{"compound": "BiN2F5", "space_group": "Immm", "method": "DSH+SOC", "calculated E_g (direct) [eV]": 8.300}
{"compound": "Pb5Sn3Rh4", "space_group": "P-43m", "system": "[110] axis strained uniaxially by +1.2%", "method": "SevenNet-l3i5 (machine-learned potential)", "mean atomic volume [Å^3/atom]": 24}
{"compound": "HgAg2GeS3Te", "space_group": "Cm", "system": "(001)-plane biaxial strain: +1.5%", "method": "r2SCAN meta-GGA", "mean atomic volume [Å^3/atom]": 25}
{"compound": "NbLu2KO6", "space_group": "R3", "method": "HSE06 hybrid DFT", "calculated band gap [eV]": 5.2}
{"compound": "Al3RuTi2", "space_group": "P3m1", "method": "PET-OMAD-S (machine-learned potential)", "remark": "doubtful: the cell is unstable against strain in DFT", "elastic constant C44 [GPa]": 41.54, "Hill-averaged Poisson ratio": 0.350, "isotropic aggregate V_P [km s⁻¹]": 5.821, "transverse sound velocity v_t of the polycrystalline aggregate [km s⁻¹]": 2.794, "Θ_D (elastic) [K]": 374.8}
{"compound": "Al2BAs3", "space_group": "I-4m2", "method": "r2SCAN meta-GGA", "bulk elastic modulus [GPa]": 89}
{"compound": "AlLuK2O4", "space_group": "P2/m", "method": "MACE-MPA-0+D3(BJ) (machine-learned potential)", "remark": "without LO-TO splitting", "ω_max(Γ) [cm⁻¹]": 577}
{"compound": "TiAl", "space_group": "P-6m2", "method": "DFT-LDA", "DOS near E_F (about ±0.2 eV) [states/eV per atom]": 1.238, "average Fermi velocity [10⁵ m/s]": 2.945}
{"compound": "HfScMg", "space_group": "P3m1", "method": "HSE12", "bulk elastic modulus [GPa]": 63}
{"compound": "ordered Ge0.375Si0.625", "space_group": "R3m", "system": "[0001] axis strained uniaxially by +1.6%", "method": "HSE06 hybrid DFT", "calculated band gap [eV]": 0.9}
{"compound": "Hg2MgTe3", "space_group": "Imm2", "method": "GGA-PBEsol", "calculated E_g (direct) [eV]": 0.196}
{"compound": "Ba3P2O8", "space_group": "R-3m", "method": "GGA-PBEsol", "ε_s": 16}
{"compound": "Zr2SnPtSe8", "space_group": "P3m1", "system": "+3% biaxial strain in the (0001) plane", "method": "r²SCAN+D3(BJ)", "calculated band gap [eV]": 0.2}
{"compound": "Ti2GeC MAX phase", "space_group": "P63/mmc", "method": "HSE06 hybrid DFT", "ΔE_f [eV atom⁻¹]": -0.9}
{"compound": "ZrSrP2O8", "space_group": "P-3", "method": "HSE06 hybrid DFT", "calculated band gap [eV]": 5.5}
{"compound": "HgAu2GeTe4", "space_group": "I-42m", "method": "r²SCAN+D3(BJ)", "DOS near E_F (about ±0.2 eV) [states/eV per atom]": 0.111}
{"compound": "ordered Sc0.4In0.2Ga0.4N", "space_group": "C2/m", "method": "r2SCAN meta-GGA", "mean atomic volume [Å^3/atom]": 11}
{"compound": "ordered CuGaSe1.5S0.5", "space_group": "C2", "method": "HSEsol", "mean atomic volume [Å^3/atom]": 21}
{"compound": "Lu2Ti2O7", "space_group": "C2/m", "system": "-1.5% uniaxial strain along [001]", "method": "GGA-PBEsol", "mean atomic volume [Å^3/atom]": 14}
{"compound": "VHfSi2C4", "space_group": "P3m1", "method": "r2SCAN meta-GGA", "ΔE_f [eV atom⁻¹]": -0.1}
{"compound": "CuSiO3 (copper metasilicate)", "space_group": "Pmma", "system": "(001)-plane biaxial strain: +0.5%", "method": "HSE06+D3(BJ)", "remark": "not the ground state", "mean atomic volume [Å^3/atom]": 11, "lab value": "unstrained CuSiO3 (R-3): volume = 15.50 Å³/atom (diffraction)"}
{"compound": "Co4Ru3Ni", "space_group": "C222", "method": "GGA-PBEsol", "lowest zone-center optical phonon frequency (negative if imaginary) [cm⁻¹]": 121.4}
{"compound": "Ni2LiP2", "space_group": "I4/mmm", "system": "(001)-plane biaxial strain: +4.5%", "method": "HSE06 hybrid DFT", "lowest zone-center optical phonon frequency (negative if imaginary) [cm⁻¹]": 116.2}
{"compound": "Al2Ag2La", "space_group": "I4/mmm", "system": "(110)-plane biaxial strain: -1.5%", "method": "SCAN+rVV10", "mean atomic volume [Å^3/atom]": 21}